Computed values

* InTaO4 in Pnc2, neutral Ta_In, cell size N_atoms = 24: HSE06 (remark: doubtful: the moment doesn't fit the electron count, so bands are partly filled on this k-mesh) theoretical maximum bandgap in the neighbourhood of the Fermi energy 4.168 eV, theoretical HOMO-LUMO gap 0.000 eV, total spin moment ms of the cell 1.5 Bohr magnetons, maximum local spin moment 0.471 Bohr magnetons
* SrSnS2 in Pmc21, O substituting for S (next to 4 Sn and 2 Sr), 1 in 16: r2SCAN0 theoretical maximum bandgap in the neighbourhood of the Fermi energy 1.049 eV, theoretical HOMO-LUMO gap 1.049 eV
* SrGa4O7 in C2/c: HISS theoretical maximum bandgap in the neighbourhood of the Fermi energy 5.346 eV, theoretical HOMO-LUMO gap 5.346 eV
* GeSb4STe6 in P-3m1, Hg_Sb (next to 6 Te), 1 out of 16: r2SCAN+rVV10 theoretical maximum bandgap in the neighbourhood of the Fermi energy 0.412 eV, theoretical HOMO-LUMO gap 0.000 eV
* laurionite-type BaHOCl: Hartree-Fock theoretical maximum bandgap in the neighbourhood of the Fermi energy 14.27 eV, theoretical HOMO-LUMO gap 14.27 eV
* CrSbSe3 in Pnma, Sn substituting for Sb, 1 in 8: PBEsol theoretical maximum bandgap in the neighbourhood of the Fermi energy 0.319 eV, theoretical HOMO-LUMO gap 0.000 eV; vs experimental value: undoped CrSbSe3 (Pnma): band gap 0.7 eV (polycrystal, resistivity against temperature)
* KHClI in Pm, neutral O_i, cell size N_atoms = 32: HSE06 theoretical maximum bandgap in the neighbourhood of the Fermi energy 4.271 eV, theoretical HOMO-LUMO gap 4.271 eV
* anti-Ruddlesden–Popper Ca4Bi2O: r2SCAN+D3(BJ) theoretical maximum bandgap in the neighbourhood of the Fermi energy 1.156 eV, theoretical HOMO-LUMO gap 1.156 eV